compound  space group  system  functional  remark  result  experiment
PtCu3  Pm-3m  -  PET-OMat-S (machine-learned potential)  -  volume 13 Å³ per atom  -
cubic Nb3TiC4  Pm-3m  -  GGA-PBEsol  -  bulk modulus 311 GPa  -
hexagonal ScMg3B8  P6/mmm  -  PET-OMAD-S (machine-learned potential)  -  elastic constant C44 89.41 GPa; highest zone-centre vibration of the computed cell 792.9 cm⁻¹; energy of mixing from MgB2 and ScB2 in the P6/mmm structure 11.98 meV/atom; Poisson's ratio (Hill average) 0.170; longitudinal speed of sound in a polycrystal 10.80 km/s; transverse speed of sound in a polycrystal 6.814 km/s  -
monoclinic AlGa2P2Sb  Cm  -  rSCAN  -  calculated smallest direct gap 1.131 eV  -
tetragonal MoTiGe2  P4mm  -  GGA-PBE  -  formation energy -0.3 eV per atom  -
hexagonal delafossite CuYO2  -  -  GGA-PBEsol  -  lowest optical phonon at the zone centre (negative if imaginary) 36.06 cm⁻¹; mean lattice thermal conductivity at 300 K 17.18 W/(m K); lattice thermal conductivity across the c axis at 300 K 16.11 W/(m K); mean lattice thermal conductivity at 300 K with a single isotope of each element 17.42 W/(m K)  -
KYS2  R-3m  at 2 GPa  GGA-PBE  -  calculated band gap 2.2 eV  KYS2 (R-3m): band gap = 4.01 eV (doped, band edge in photoluminescence excitation)
B2 AlCo  -  at 15 GPa  GGA-PBEsol  -  volume 11 Å³ per atom  -
hcp Re  -  at 2.5 GPa  PET-MAD-S 1.6 (machine-learned potential)  -  volume 15 Å³ per atom  Re (P63/mmc) at ambient pressure: volume = 14.71 Å³/atom (diffraction)
BeTe  F-43m  +2.25% biaxial strain in the (001) plane, other dimensions held  GFN1-xTB (tight binding)  -  energy relative to the unstrained cell 13.19 meV/atom; mean in-plane stress, positive in tension 4.177 GPa  -
rhombohedral TiBaO3  R3m  ε_[0001] = -3%, uniaxial  r²SCAN  -  hole mass (harmonic mean over directions) 1.198 m_e  -
Heusler MgNi2In  Fm-3m  -  GGA-PBEsol  -  volume 14 Å³ per atom  -
cubic BN  F-43m  -  PBE+D3  -  volume 6 Å³ per atom  volume = 5.91 Å³/atom (diffraction)
B1 BaS  -  -1% (001) biaxial strain  GGA-PBEsol  doubtful  electron effective mass 0.41 electron masses  -
cooperite (PtS)  -  ε_[001] = -1.5%, uniaxial  r²SCAN  -  energy relative to the unstrained cell 2.688 meV/atom; uniaxial stress, positive in tension -3.061 GPa  -
cubic Cd3MgTe4  P-43m  -  GGA-PBEsol  -  longitudinal speed of sound in a polycrystal 3.288 km/s; transverse speed of sound in a polycrystal 1.573 km/s; elastic Debye temperature 162.6 K  -
cubic PdSb2  Pa-3  -  DFT-LDA  -  volume 22 Å³ per atom  volume = 22.45 Å³/atom (diffraction)
trigonal Zn2CaN2  P-3m1  -  GGA-PBEsol  -  electron effective mass 0.13 electron masses  -
wurtzite MgS  -  -  DFT-LDA  -  volume 22 Å³ per atom  MgS (Fm-3m): volume = 17.61 Å³/atom (diffraction)
B1 HfC  -  -  GGA-PBEsol  doubtful  phonon-limited resistivity at 300 K 13 μΩ cm  resistivity = 37 μΩ cm (295 K, handbook value)
Nb3Ag  Cmmm  on the lattice of Mo3Ag  GGA-PBEsol  -  electron-phonon coupling constant λ 0.685; electrons' mean free path at 300 K 7.070 nm  -
zinc-blende AlP  -  ε_[111] = +1%, uniaxial  GW (G0W0@PBE)  -  calculated smallest direct gap 4.065 eV  unstrained AlP (F-43m): smallest direct gap = 3.6 eV (298 K, at zone centre)
hexagonal Cu2Na  P6/mmm  -  GGA-PBEsol  -  elastic constant C44 23.75 GPa; Drude plasma energy (mean over directions) 6.454 eV; Drude plasma energy (in the basal plane) 7.099 eV; Drude plasma energy (along c) 4.916 eV; resistivity times mean free path, ρλ (mean over directions) 11.77 10⁻¹⁶ Ω m²; resistivity times mean free path, ρλ (in the basal plane) 9.659 10⁻¹⁶ Ω m²  -
trigonal AlInScN3  P3m1  -  GGA-PBEsol  -  shear modulus (Hill average) 127.4 GPa; Young's modulus (Hill average) 318.7 GPa; elastic constant C11 406.7 GPa; elastic constant C12 133.7 GPa; elastic constant C13 99.21 GPa  -